Calculations on tetragonal BiSi2NbO8 (I-4m2, tetragonal) with MACE-MPA-0 (machine-learned potential) yield a K_0 of 176 GPa.

Calculations on the hexagonal MoHfN2 (11-20) surface (P-6m2, hexagonal) (film thickness 4.5 Å) with r2SCAN yield an electron affinity χ of 3.54 eV.

Calculations on cubic TiHfSr2O6 (Fm-3m, cubic) with PBE yield a mean atomic volume of 13.3 A^3/atom.

Calculations on trigonal SnGe2 (P3m1, trigonal) with PBE yield a D(E) averaged from about 0.4 eV below to about 0.4 eV above E_F of 0.099 states/eV per atom.

With PBE, we obtain for monoclinic GaAlIn3N2As3 (Cm, monoclinic) an a-axis length of 20.29 Å, a length of lattice vector b of 3.886 Å, a unit cell dimension c of 5.465 Å, a density of 5.545 g cm⁻³, an average nearest-neighbor distance ⟨d_NN⟩ of 2.213 Å and a conventional unit cell angle β of 105.3 °.

Calculations on the (100) surface of In2GaSb3 (I-4m2) (9.0 Å film) with PBEsol yield an electron affinity χ of 4.05 eV.

With LDA, we obtain for trigonal PbTaPCl (P3m1, trigonal) (remark: doubtful) an average Fermi velocity of 5.014 10⁵ m/s.

Calculations on the (10-10) surface of wurtzite AlP (P63mc) (6.6 Å film) with HSE06@PBE yield a calculated electronic band gap of 2.59 eV. When bulk AlP (F-43m) is measured, the band gap is 2.45 eV (300 K, indirect absorption edge).

With PBE, we obtain for an Al atom occupying a Cd lattice site (site 2 of 2) in tetragonal ZnMgCd2Te4 (I-4, tetragonal) (1 of 8 replaced) an a-axis length of 6.522 Å, a unit cell dimension c of 12.80 Å, a mean dopant-site bond length (CN = 4) of 2.735 Å and a lattice volume change on a per-atom basis of -0.228 %.

Calculations on TiTa2Al9 (C2/m) with r2SCAN+rVV10 yield a D(E) averaged from about 0.4 eV below to about 0.4 eV above E_F of 0.243 states/eV per atom.

Calculations on monoclinic ordered Sc0.6In0.4N (C2/m, monoclinic) with HSEsol yield a calculated electronic band gap of 2.50 eV.

With PBE+D4, we obtain for In2CTe (R3m) a D(E) averaged from about 0.4 eV below to about 0.4 eV above E_F of 0.037 states/eV per atom.

With SevenNet-l3i5+D3(BJ) (machine-learned potential), we obtain for the chalcopyrite copper indium disulfide (110) surface (I-42d, tetragonal) (film thickness 9.9 Å) a surface energy γ of 0.65 J m⁻².

Calculations on a Te atom occupying a Br lattice site in cubic ordered Cs0.25K0.75Br (Im-3m, cubic) (1 of 16 replaced) with RPBE yield a calculated width of the largest electronic gap close to E_F of 2.878 eV and a calculated gap between the highest occupied and lowest unoccupied levels of 0.360 eV.

Calculations on a sheet of monoclinic ordered Sn0.75Ge0.25S2 (P2/m, monoclinic) (2-layer slab) with r2SCAN+D3(BJ) yield a cleavage energy E_cl of 0.30 J m⁻².

Calculations on the trigonal GaBP2 (11-20) surface (P3m1, trigonal) (film thickness 7.1 Å) with WC (remark: doubtful: it includes the strain energy of another functional's geometry) yield a surface energy γ of 0.66 J m⁻².